DFT results

InGaSeTe [No. 156], shear strain of +5.4% between the [11-20] and [1-100] directions by PBE+D3(BJ) (remark: doubtful: the gap is so narrow that the bands may be inverted) → mean electron effective mass 0.07 m_e
fluorite-type SnO2 [No. 225] by vdW-DF-cx → density of states within about 0.2 eV of the Fermi level 0.023 states/eV per atom, shear modulus (Hill average) 58.40 GPa, Young's modulus (Hill average) 158.9 GPa, elastic constant C11 466.4 GPa, elastic constant C12 51.08 GPa, elastic constant C44 15.42 GPa; vs experiment: SnO2 (P42/mnm): shear modulus 101.7 GPa, Young's modulus 263 GPa (298 K)
AgBiPCl, nanosheet, +2% in-plane biaxial strain by rSCAN → energy relative to the unstrained cell 3.701 meV/atom, mean in-plane stress, positive in tension 1.004 N/m
WMo6C7 [No. 8] by PET-OMat-S (machine-learned potential) → formation energy -0.21 eV/atom
Hf2Ti2Si3Ge [No. 6], shear strain of +5.4% between the [001] and [010] directions by DFT (PBE) → theoretical band gap 0.00 eV
Pb4Nb2O9 [P-3m1] by SCAN → volume 15.8 Å³/atom
MnP-type NiSi [No. 62] by DFT (PBEsol) → density 6.102 g/cm³, mean distance to the nearest neighbour 2.265 Å, lattice constant a 5.116 Å, lattice constant b 3.353 Å, lattice constant c 5.506 Å, shortest distance from Ni to another atom 2.265 Å; vs experiment: density 5.93 g/cm³, a = 5.182, b = 3.334, c = 5.619 Å (powder X-ray diffraction, on the paper's own axes)
Co4ZnPb [P-6m2] by DFT (PBE) → net magnetic moment 0.88 μB/atom
Co7Cu [No. 12] by MEAM (force field) → lowest optical phonon at the zone centre (negative if imaginary) 133.1 cm⁻¹
Tl3TaSe4 [I-43m], on the lattice of Tl3VSe4 by revTPSS → hole mass (harmonic mean over directions) 0.704 m_e
K3S2O [No. 143], (0001) plane strained biaxially by +1.6% by SevenNet-l3i5 (machine-learned potential) → volume 27.5 Å³/atom
InGaAlSb3 [No. 156] by MACE-MPA-0 (machine-learned potential) → shear modulus (Hill average) 22.09 GPa, Young's modulus (Hill average) 57.15 GPa, elastic constant C11 81.26 GPa, elastic constant C12 30.85 GPa, elastic constant C13 25.75 GPa, elastic constant C33 88.07 GPa
Rb2MnSe2 [Ibam], +3.6% shear strain between [010] and [100] by DFT (PBE) → net magnetic moment 1.00 μB/atom
Fe4Co3Ni [Cmmm], +0.75% uniaxial strain along [010] by r2SCAN meta-GGA → theoretical band gap 0.00 eV
Lu2Pd2Pb [No. 127] by r2SCAN meta-GGA (remark: doubtful: it includes the strain energy of another functional's geometry) → formation energy -0.87 eV/atom
ScGe2SbSe5 [P3m1] by rev-vdW-DF2 → formation energy -0.65 eV/atom